Simulation summary

PBE0 gives ScHF<sub>2</sub> in No. 123 a calculated lowest direct bandgap of 5.527 eV. HSE06@PBE gives AlGa<sub>3</sub>O<sub>6</sub> in No. 146 (biaxial ε<sub>∥</sub> = -1.5%, (0001) plane) a calculated lowest direct bandgap of 5.013 eV. Measurements on Al0.5Ga1.5O3 (alloy, monoclinic beta, C2/m) find a band gap of 5.15 eV (film, XPS energy loss onset). PBE0@PBE gives AsTaF<sub>8</sub> in No. 65 (1.5 GPa) a calculated lowest direct bandgap of 5.160 eV. HSE06@PBE predicts that magnesium metagermanate in No. 12 has a calculated lowest direct bandgap of 4.449 eV. In experiments on MgGeO3 (Pbca), the optical gap is 5.68 eV (polycrystal, 295 K, diffuse reflectance).